Q: What does r2SCAN meta-GGA give for Zn$_{3}$BeS$_{4}$ [I$\bar{4}$2m]?
A: The energy above the convex hull is 12 meV per atom, the crystal binding energy relative to isolated atoms is 3.53 eV per atom and the D$_{calc}$ is 3.81 g/cm^3.

Q: What does r2SCAN meta-GGA give for the (110) face of AgZn$_{2}$GaSe$_{4}$ [I$\bar{4}$2m] (top layer Se, then 2 Zn, from the bulk band edges)?
A: The EA is 4.63 eV.

Task: estimate the r2SCAN with HSE06 band edges result for a H interstitial defect ($\mathrm{H_{i}}$) in MgAl$_{2}$S$_{4}$ (magnesium thioaluminate) [Pnma] (under the most favorable growth conditions for the defect).
Answer: E$_{f}$(q = +1, E$_{F}$ = E$_{VBM}$) -0.31 eV, E$_{f}$(q = 0, E$_{F}$ = E$_{VBM}$) 2.93 eV and E$_{f}$(q = -1, E$_{F}$ = E$_{VBM}$) 4.37 eV

Q: What does DD-RSH-CAM give for an Al antisite on the Be site ($\mathrm{Al_{Be}}$) in La$_{3}$BeAlS$_{7}$ [P6$_{3}$]?
A: The (0/+) donor level above the valence band is 3.28 eV and the (0/+) donor level below the conduction band is 0.05 eV.

Task: estimate the r2SCAN meta-GGA result for the (110) face of YbMn$_{4}$Al$_{8}$ [I4/mmm] (top layer 2 Al, then 2 Al and YbMn$_{2}$).
Answer: electron work function 4.43 eV

Q: What does r2SCAN with HSE06 band edges give for Tb-site Zr ($\mathrm{Zr_{Tb}}$) in TbSF [P4/nmm] (remark: further charges may be stable)?
A: The number of unpaired electrons outside 4f shells in charge state +1 is 0.00 and the number of unpaired electrons outside 4f shells in charge state 0 is 1.

Task: estimate the r2SCAN+U result for Fe$_{7}$(PO$_{4}$)$_{6}$ [P$\bar{1}$].
Answer: average volume per atom 11.2 Å3/atom
Measurements on it find a volume of 11.43 Å³/atom (diffraction).

Q: What does r2SCAN with HSE06 band edges give for K-site Ba ($\mathrm{Ba_{K}}$) in KHfS$_{2}$F [P2$_{1}$/m]?
A: The (0/+) donor level above the valence band is 2.67 eV and the (0/+) donor level below the conduction band is 0.08 eV.